DFT-r2SCAN run on vanadium pentoxide (space group I4/mmm, No. 139) finished: cell volume per atom = 11.6 Å³/atom [experiment: V2O5 (Pmmn): volume 12.65 Å³/atom (diffraction)]